DFT results

Li3TlF6 (space group P-3c1) | r2SCAN (remark: without LO-TO splitting) | highest-frequency Γ mode without LO–TO splitting: 556 cm⁻¹
orthorhombic Hg(SCN)Cl (space group Pnma, orthorhombic) | r2SCAN+D4 (remark: without LO-TO splitting) | highest-frequency Γ mode without LO–TO splitting: 2152 cm⁻¹
cubic CsK3Se2 (space group Pn-3m, cubic) | r2SCAN+rVV10 (remark: without LO-TO splitting) | highest-frequency Γ mode without LO–TO splitting: 134 cm⁻¹
monoclinic NdNbO4 (space group P2_1/c, monoclinic) | r2SCAN (remark: without LO-TO splitting) | highest-frequency Γ mode without LO–TO splitting: 843 cm⁻¹
YTiNbO6 (space group P21/c) | r2SCAN (remark: without LO-TO splitting) | highest-frequency Γ mode without LO–TO splitting: 865 cm⁻¹
low-temperature monoclinic BaBiO3 (space group P2_1/c, monoclinic) | r2SCAN (remark: without LO-TO splitting) | highest-frequency Γ mode without LO–TO splitting: 568 cm⁻¹; vs measured: BaBiO3 (monoclinic distorted perovskite, C2/m): highest zone-centre phonon 570 cm⁻¹ (Raman scattering)
Cs2BiReO6 (space group R3m) | r2SCAN (remark: without LO-TO splitting) | highest-frequency Γ mode without LO–TO splitting: 880 cm⁻¹
CaTaO3(OH) (space group Pc) | r2SCAN (remark: without LO-TO splitting) | highest-frequency Γ mode without LO–TO splitting: 3310 cm⁻¹
Ruddlesden–Popper Nd2Ti2O5S2 | r2SCAN (remark: without LO-TO splitting) | highest-frequency Γ mode without LO–TO splitting: 887 cm⁻¹
monoclinic Ca2ScAsO6 (space group P2_1/c, monoclinic) | r2SCAN (remark: without LO-TO splitting) | highest-frequency Γ mode without LO–TO splitting: 784 cm⁻¹
rhombohedral BiFeO3 | PBE+U (remark: without LO-TO splitting) | highest-frequency Γ mode without LO–TO splitting: 595 cm⁻¹; vs measured: highest zone-centre phonon 598.84 cm⁻¹ (R3c, E mode, highest Raman-active mode)
orthorhombic Cs2ZrSeCl4 (space group Immm, orthorhombic) | r2SCAN (remark: without LO-TO splitting) | highest-frequency Γ mode without LO–TO splitting: 301 cm⁻¹